- CaNi$_{2}$As$_{2}$ [#164]: r2SCAN meta-GGA DOS within ~0.2 eV of E$_{F}$ 0.583 states/eV per atom, direction-averaged Drude plasma frequency 4.755 eV, free-carrier plasma energy in the ab plane 5.282 eV, Drude plasma frequency for light polarized along c 3.467 eV, directionally averaged resistivity–mean free path product 11.93 10⁻¹⁶ Ω m², bulk resistivity × MFP, basal plane 9.717 10⁻¹⁶ Ω m²; vs experimental value: CaNi2As2 (I4/mmm): plasma energy = 4.34 eV (single crystal, in the basal plane, 300 K, ab-plane reflectance)
- Cr$_{2}$Zn [#139]: r2SCAN meta-GGA (remark: not the ground state; doubtful) DOS within ~0.2 eV of E$_{F}$ 0.702 states/eV per atom, average electron speed at the Fermi level 2.276 10⁵ m/s
- WRh$_{5}$ [#189]: r2SCAN meta-GGA DOS within ~0.2 eV of E$_{F}$ 1.046 states/eV per atom, direction-averaged Drude plasma frequency 5.202 eV, free-carrier plasma energy in the ab plane 4.689 eV, Drude plasma frequency for light polarized along c 6.100 eV, directionally averaged resistivity–mean free path product 7.822 10⁻¹⁶ Ω m², bulk resistivity × MFP, basal plane 10.34 10⁻¹⁶ Ω m²
- Ti2TaSb [P4/mmm]: TM DOS within ~0.2 eV of E$_{F}$ 0.713 states/eV per atom, average electron speed at the Fermi level 3.462 10⁵ m/s